{"formula": "KAgAlF5", "sg": "Pmmm", "xc": "GW (G₀W₀@PBE)", "computed smallest direct gap [eV]": 7.003}
{"formula": "normal spinel magnesium orthotitanate", "xc": "r²SCAN", "lowest optical phonon at the zone centre (negative if imaginary) [cm⁻¹]": 209.9, "mean electronic relative permittivity": 3.561, "long-wavelength refractive index (mean over directions)": 1.887, "birefringence (extraordinary less ordinary index)": 0.000, "lab value": "refractive index 1.959 (cubic, at 589 nm)"}
{"formula": "C1b NiMnSb", "xc": "r²SCAN", "volume [Å³ per atom]": 17, "lab value": "volume 17.35 Å³/atom (diffraction)"}
{"formula": "scandium mononitride (ScN)", "sg": "P6_3/mmc", "case": "started as NiAs type", "xc": "PBE", "bulk modulus [GPa]": 185, "lab value": "ScN (Fm-3m): bulk modulus 221 GPa (powder, synchrotron XRD in a diamond anvil cell to 53.9 GPa)"}
{"formula": "La4Al3FeO12", "sg": "Im-3m", "case": "-1.2% biaxial strain in the (001) plane", "xc": "r²SCAN", "net magnetic moment [μB per atom]": 0.1}
{"formula": "HfCoNiSi2", "sg": "I-4m2", "case": "+0.75% shear strain between [100] and [001]", "xc": "PBEsol", "density of states within about 0.2 eV of the Fermi level [states/eV per atom]": 0.692, "spin polarisation near the Fermi level [%]": 5.21, "largest spin moment on one atom [μB]": 0.288, "energy relative to the unstrained cell [meV/atom]": 0.254, "shear stress [GPa]": 0.815}
{"formula": "TiAl2", "sg": "P-3m1", "xc": "PBE", "density of states within about 0.2 eV of the Fermi level [states/eV per atom]": 0.948}
{"formula": "Sn2Si3C5", "sg": "R3m", "xc": "PBEsol", "computed band gap [eV]": 0.0}
{"formula": "HfSnO4", "sg": "P-4m2", "xc": "r²SCAN", "remark": "doubtful: it includes the strain energy of another functional's geometry", "formation energy [eV per atom]": -2.7}
{"formula": "SnMoSe4", "sg": "P-6m2", "case": "on the lattice of SnMoS4", "xc": "rev-vdW-DF2", "mean distance to the nearest neighbour [Å]": 2.611, "mean distance from the Se site to its 3 nearest neighbours [Å]": 2.611}
{"formula": "manganese iodide (MnI2)", "case": "isolated sheet", "xc": "WC", "hole mass (harmonic mean over directions) [m_e]": 0.533, "largest spin moment on one atom [μB]": 4.510}
{"formula": "Si2CGe", "sg": "P63mc", "xc": "PBE+D3(BJ)", "formation energy [eV per atom]": 0.3}
{"formula": "Hg2SO4", "sg": "P2/c", "xc": "vdW-DF2", "computed band gap [eV]": 1.4}
{"formula": "Ge3Cl8", "sg": "P21/c", "case": "-1.6% uniaxial strain along [010]", "xc": "HSE06@PBE", "computed smallest direct gap [eV]": 2.504}
{"formula": "chalcopyrite AGSe", "sg": "I-42d", "xc": "PBE0@PBE", "computed smallest direct gap [eV]": 1.904, "lab value": "band gap 1.83 eV (chalcopyrite, 300 K)"}
{"formula": "Y4As2Se3", "sg": "P-6m2", "xc": "LDA", "volume [Å³ per atom]": 26}
{"formula": "Fe3CoMnNi", "sg": "P4mm", "case": "+3.6% shear strain between [001] and [110]", "xc": "optB88-vdW", "remark": "doubtful", "net magnetic moment [μB per atom]": 0.9}
{"formula": "bismuth telluride iodide (BiTeI)", "case": "isolated sheet, -0.75% biaxial strain in its plane", "xc": "PBE", "lowest optical phonon at the zone centre (negative if imaginary) [cm⁻¹]": 59.47}
{"formula": "GeSi2O6", "sg": "C2", "case": "+2% uniaxial strain along [100]", "xc": "PBE", "lattice constant a [Å]": 8.982, "lattice constant b [Å]": 4.985, "lattice constant c [Å]": 5.547, "density [g/cm³]": 3.006, "mean distance to the nearest neighbour [Å]": 1.645, "shortest distance from Ge to its first shell of neighbours [Å]": 1.756}
{"formula": "Sn9Si3O16", "sg": "C222", "xc": "MACE-MPA-0 (machine-learned potential)", "formation energy [eV per atom]": -1.9}
{"formula": "aluminum thiophosphate (AlPS4)", "sg": "P-42c", "case": "+3% biaxial strain in the (001) plane, other dimensions held", "xc": "GW (G₀W₀@PBE)", "computed band gap [eV]": 4.2}
{"formula": "calcium magnesium oxide (CaMgO2)", "sg": "Imma", "xc": "revPBE+D3(BJ)", "remark": "doubtful: it includes the strain energy of another functional's geometry", "formation energy [eV per atom]": -2.7}
{"formula": "AgAlO2", "sg": "P4/mmm", "case": "on the lattice of AgGaO2", "xc": "PBE+D3(BJ)", "remark": "doubtful", "density of states within about 0.2 eV of the Fermi level [states/eV per atom]": 0.181}
{"formula": "scandium aluminate (ScAlO3)", "sg": "R3c", "case": "+1.6% biaxial strain in the (0001) plane", "xc": "r²SCAN", "computed smallest direct gap [eV]": 5.403}